Calculated properties

CsZnPSe4 (I222) by r²SCAN+rVV10 → formation energy per atom -0.69 eV/atom
RbCaSb (P4/nmm, tetragonal) by r²SCAN+rVV10 → highest Γ-point phonon frequency without LO–TO splitting 204 1/cm
ScZr$_3$Ni$_2$ (Fmm2, orthorhombic) by r²SCAN, for the best-conducting or the mean polarisation → lowest plasmon resonance energy (max-conductivity or avg. polarization) 16.00 eV
Na$_2$BeF$_4$ (P2$_1$/c, monoclinic) by r2SCAN meta-GGA → magnetization M 0.00 μB/atom
BaMgPt (Pnma, orthorhombic), wavelength: 633, thickness: 10 by r²SCAN, from the optical spectrum → intraband plasma energy ħω_p 3.24 eV
Zr$_3$Cd$_2$ (I4/mmm, tetragonal) by r2SCAN meta-GGA → atomic volume 22.0 Å³ per atom
RbZnAlP$_2$ (I$\bar{4}$m2, tetragonal) by r2SCAN meta-GGA → calculated band gap 1.27 eV
monoclinic LiMnO2 (C2/m) by harmonic phonons (r²SCAN+U, with PBEsol+U's Born charges) → r2SCAN+U frequency of the lowest zone-center optical mode (imaginary reported as negative) 132 1/cm, highest zone-centre mode frequency from r²SCAN+U, neglecting LO–TO splitting 609 1/cm, lowest vibrational frequency among modes that double the unit cell (r2SCAN with Hubbard U, negative for an unstable mode) 77 1/cm, imaginary soft-mode frequency from r2SCAN with a Hubbard U correction (most negative value, 0 if none) 0 1/cm, upper limit of the r²SCAN+U phonon spectrum 723 1/cm, ⟨ω$_{ph}$⟩ (r2SCAN+U) 361 1/cm; vs experiment: LiMnO2 (Pmmn): highest zone-centre phonon = 657 cm⁻¹ (powder, Raman)
Li$_2$CoGe (F$\bar{4}$3m, cubic) by r2SCAN meta-GGA → magnitude of the spin polarization at the Fermi level 15 %
Ca$_2$TiGeO$_6$ (P2$_1$/m, monoclinic) by r2SCAN meta-GGA → ion-clamped dielectric constant 4.76, minimum optical phonon frequency at q = 0 137 1/cm, top of the phonon spectrum at Γ with the LO–TO correction applied 825 1/cm, ω$_{min}$ of the polar optical modes 151 1/cm, Δn(0) 1.81
laitakarite (Bi4Se3) (R-3m) by scattering in proportion to the density of states in r²SCAN with spin-orbit coupling → thermoelectric power of the undoped compound at 300 K, with relaxation time inversely proportional to the density of states 9 μV K⁻¹, Seebeck coefficient at 300 K and an electron concentration of 10²⁰ cm⁻³ with a scattering rate proportional to the density of states 10 μV K⁻¹, Seebeck coefficient at 300 K and a hole concentration of 10²⁰ cm⁻³ (scattering rate proportional to the DOS) 9 μV K⁻¹
SiS$_4$ (I4$_1$/amd, tetragonal) by r²SCAN+rVV10 → magnetization M 0.00 μB/atom